Simulation summary

crystal; space group; system; functional; remark; computed Eg [eV]; experiment
C2HgN2Se2; P21/c; -; HSEsol; -; 3.25; -
Cl5 Hf2 O1; I4/mmm, #139; +2% biaxial strain in the (001) plane, other dimensions held; mBEEF; -; 0.00; -
C2 Si1 Zr1; P4̄m2, #115; -; vdW-DF2; -; 0.00; -
W2MoS6; P-6m2; -; PBEsol+DMFT; -; 0.91; -
Br2 Cl4 Rb2 Te1; I4/mmm, #139; +0.8% uniaxial strain along [110]; PBEsol; -; 2.03; -
Li2AlBSe4; I-4; -; PBEsol; -; 2.43; -
PdPtSi₂ (palladium platinum silicide); P4mm, #99; -0.5% uniaxial strain along [100]; LDA; -; 0.00; -
C₃₆H₃₀Se₆; P1̄, #2; -; HSE06+D3; -; 1.86; -
AgInSn intermetallic; F4̄3m, #216; on the lattice of CuInSn; HSE06; -; 0.00; -
Co₂Pd₂Ni₃ intermetallic; Cm, #8; -; PBEsol; -; 0.00; -
PtRu₂NiGe₄ (platinum ruthenium nickel germanide); Pm, #6; -; HSE06; -; 0.00; -
BaZnPbGa₂ intermetallic; Imm2, #44; -; LDA; -; 0.00; -
rosiaite-type PbSb₂O₆; -; +1.5% uniaxial strain along [1-100], other dimensions held; HSE06@PBE; -; 2.99; PbSb2O6 (P-31m): optical gap = 3.54 eV (taking the edge as indirect, at an unstated temperature, by diffuse reflectance, on a powder)
CaO6Cl2; C2/c; on the lattice of CaO6Br2; HSE06; -; 6.80; -
Ge1 Si8 Sn1; Imm2, #44; +1% uniaxial strain along [001]; r2SCAN; -; 0.47; -
O7 Si2 Y2; Fd3̄m, #227; +1% uniaxial strain along [110]; LDA; -; 4.78; -
Lu₂Ni₄InSi₃ (lutetium nickel indium silicide); P4̄m2, #115; -; HSE06; -; 0.00; -
Cu2 Hg1 S1 Se3 Sn1; Cm, #8; -; vdW-DF2; -; 0.00; -
C₁₄H₁₆Cl₂N₂O₆; P1̄, #2; -; HSE06+D3; doubtful: it relaxed to a cell whose proportions differ from the given one's by over 8%; 2.46; -
Cd1 In4 P4 S1; R3m, #160; +2% biaxial strain in the (0001) plane, other dimensions held; PBEsol+D3; -; 0.39; -
Al₂CuAgO₄ (aluminum copper silver oxide); P6̄m2, #187; -; B3PW91; -; 2.80; -
SrAl₂ZrO₆ (strontium aluminum zirconium oxide); R32, #155; on the lattice of BaAl2ZrO6; HSE06; -; 4.97; -
Cl2 O1 W1; C2/m, #12; at 1.5 GPa; rev-vdW-DF2; -; 0.00; -
Ba₂Bi₂O₅ (barium bismuth oxide); P2₁/c, #14; -0.75% uniaxial strain along [010]; HSE06; -; 2.96; -